Task: estimate the DFT-PBE result for monoclinic Cu<sub>4</sub>HfSnO<sub>8</sub> [No. 10].
Answer: density of states within about 0.4 eV of the Fermi energy 0.603 states/eV per atom

Q: What does Vashishta (force field) give for zinc-blende InP [F-43m] (+2% biaxial strain in the (001) plane, other dimensions held)?
A: The strain energy per atom is 9.461 meV per atom and the mean biaxial stress (tension positive) is 2.851 GPa.

Q: What does PET-OMat-S (machine-learned potential) give for tetragonal PtIrGeSi [No. 99]?
A: The ΔE<sub>f</sub> is -0.4 eV per atom.

Q: What does DFT-PBEsol give for In3GaAs4 [Pmm2] (+1% biaxial strain in the (001) plane)?
A: The lattice parameter a is 4.268 Å, the lattice constant b is 8.560 Å, the lattice constant c is 5.906 Å, the calculated density is 5.494 g cm⁻³, the mean nearest-neighbour (NN) spacing is 2.558 Å and the minimum first-shell distance around Ga is 2.482 Å.

Q: What does DFT-PBEsol give for orthorhombic TaNbP<sub>2</sub> [No. 25] (-0.5% strain applied along the [100] axis)?
A: The density of states within about 0.2 eV of the Fermi energy is 0.175 states/eV per atom, the strain energy per atom is 0.306 meV per atom and the σ (uniaxial, tension positive) is -1.119 GPa.

Task: estimate the DFT (LDA) result for Ge2Sb2Se2Te3 [Cm] (+1.5% biaxial strain in the (001) plane).
Answer: mean biaxial stress (tension positive) 1.912 GPa

Task: estimate the revTPSS result for tetragonal Mg<sub>2</sub>SnTiO<sub>6</sub> [No. 123].
Answer: cell volume per atom 12 Å3/atom

Q: What does DFT-PBEsol give for La2YLuO6 [P3m1] (-0.75% biaxial strain in the (0001) plane)?
A: The strain energy per atom is 1.483 meV per atom and the mean biaxial stress (tension positive) is -2.084 GPa.

Task: estimate the PET-MAD-S 1.6+D3(BJ) (machine-learned potential) result for orthorhombic TaNbO<sub>5</sub> [No. 31] ((010) in-plane biaxial strain of -1.5%).
Answer: cell volume per atom 14 Å3/atom

Task: estimate the DFT-PBEsol result for zinc-blende GaSb [F-43m] (remark: without LO-TO splitting).
Answer: top zone-centre optical mode 220 cm⁻¹
Measurements on it find a highest zone-centre phonon of 226 cm⁻¹ (by Raman scattering, on a bulk sample).

Task: estimate the SCAN result for orthorhombic CsKCa<sub>2</sub>Sb<sub>2</sub> [No. 47].
Answer: calculated band gap 0.0 eV

Task: estimate the PET-OMAD-S (machine-learned potential) result for rhombohedral AgCuBr<sub>2</sub> [No. 160] (+2.25% [0001] uniaxial strain, lateral dimensions fixed).
Answer: strain energy per atom 2.892 meV per atom and σ (uniaxial, tension positive) 1.637 GPa

Q: What does DFT-PBEsol give for CoAgCu3 [I4mm] (+1.6% biaxial strain in the (001) plane, other dimensions held)?
A: The net magnetization is 0.3 μ_B/atom.

Q: What does DFT (r2SCAN) give for zinc-blende AlP [F-43m] (+1% biaxial strain in the (001) plane)?
A: The cell volume per atom is 21 Å3/atom.

Q: What does MS2 give for LiPdGa2 [Fm-3m]?
A: The density of states within about 0.2 eV of the Fermi energy is 0.212 states/eV per atom and the mean Fermi speed is 11.10 10⁵ m/s.

Task: estimate the EAM (force field) result for monoclinic Ti<sub>4</sub>MoAl<sub>3</sub> [No. 8] (remark: doubtful).
Answer: lowest optical phonon frequency at Γ (imaginary shown as negative) 64.65 cm⁻¹